Calculated properties

Task: estimate the HSE06@PBE result for Mo2SeTe3 [P3m1, trigonal] (under biaxial strain of +2.4% in the (0001) plane).
Answer: computed electronic band gap 0.8 eV

Task: estimate the PBE0@PBE result for CaZnO2 [P3m1] (-2% biaxial strain in the (0001) plane).
Answer: computed electronic band gap 4.9 eV

Task: estimate the PBE0@PBE result for WMoO6 [P4cc].
Answer: computed electronic band gap 3.1 eV

Task: estimate the HSE06 result for Sr2RuNbO6 [I4/m] (-0.75% biaxial strain in the (001) plane).
Answer: computed electronic band gap 0.0 eV

Task: estimate the PBEsol+SOC result for MoTa [R-3m, rhombohedral].
Answer: computed electronic band gap 0.0 eV

Task: estimate the r2SCAN+rVV10 result for Pt5S7Se3 [P3m1, trigonal] (ordered P3m1 structure with 30% unlike-atom pairs).
Answer: computed electronic band gap 0.0 eV

Q: What does PBE give for cubic perovskite LAO (under biaxial strain of -0.75% in the (001) plane)?
A: The computed electronic band gap is 3.2 eV.
In the lab, unstrained LaAlO3 (R-3c) shows a band gap of 5.6 eV (single crystal, optical measurement).

Task: estimate the PBEsol result for Zr2Ti3N5 [C2/m] (+3% uniaxial strain along [001], other dimensions held).
Answer: computed electronic band gap 0.0 eV

Task: estimate the PBE result for MoNa2O6Ti [P4/mmm, tetragonal].
Answer: computed electronic band gap 0.0 eV

Task: estimate the optB88-vdW result for ScInN2 [R-3m] (-3% uniaxial strain along [0001]).
Answer: computed electronic band gap 2.0 eV

Q: What does revTPSS give for Li2NbO6Ta [R-3, rhombohedral]?
A: The computed electronic band gap is 2.9 eV.

Task: estimate the HSE06@PBE result for In2LaO6Sb [P-3m1, trigonal] (at p = 3 GPa).
Answer: computed electronic band gap 1.7 eV